Computed values

AuC2MnO6 in #148, under 10 GPa pressure; PW91; atomic volume: 10.2 Å³ per atom
bismuth indium sulfide (BiInS3) in #161; PET-OMAD-S (machine-learned potential); atomic volume: 24.4 Å³ per atom
strontium silver gold antimonide (SrAg3AuSb2) in #160; MACE-MPA-0 (machine-learned potential); atomic volume: 23.9 Å³ per atom
Mo3S4Se4W in #156, under biaxial strain of +2.4% in the (0001) plane; PET-OMat-S+D3(BJ) (machine-learned potential); atomic volume: 19.3 Å³ per atom
intermetallic CaCu5 in #191; LDA; atomic volume: 13.9 Å³ per atom
GaAl5Sb6 in P3m1; SevenNet-0 (machine-learned potential); atomic volume: 30.2 Å³ per atom
Ca2F8GeSn in #99, under 3 GPa pressure; LDA; atomic volume: 12.4 Å³ per atom
antifluorite lithium sulfide in #225, under biaxial strain of +2.4% in the (110) plane; r²SCAN; atomic volume: 16.1 Å³ per atom; vs measured: unstrained Li2S (Fm-3m): volume 15.62 Å³/atom (diffraction)
Na2InClBr2 in P3m1; PET-MAD-S 1.6 (machine-learned potential); atomic volume: 28.0 Å³ per atom
cobalt platinum palladium silicide (CoPtPd2Si4) in #6, +1.5% uniaxial deformation along [001]; PBE; atomic volume: 14.3 Å³ per atom
AlB2N2P in Cm; PBEsol; atomic volume: 12.9 Å³ per atom
TiNb2N3 in I4/mmm, +2% uniaxial strain along [110]; PBE; atomic volume: 10.6 Å³ per atom
B2 AgSc in #221; PBEsol; atomic volume: 19.4 Å³ per atom; vs measured: volume 19.86 Å³/atom (diffraction)
iridium nickel silicide (IrNi3Si4) in #6, under biaxial strain of -0.75% in the (010) plane; SevenNet-0 (machine-learned potential); atomic volume: 12.8 Å³ per atom
silicon carbide in #156; PBE+rVV10L; atomic volume: 10.5 Å³ per atom; vs measured: SiC (R3m): volume 10.36 Å³/atom (diffraction)
tantalum pentoxide in #25; r²SCAN; atomic volume: 12.5 Å³ per atom; vs measured: Ta2O5 (Pmmm): volume 12.73 Å³/atom (diffraction)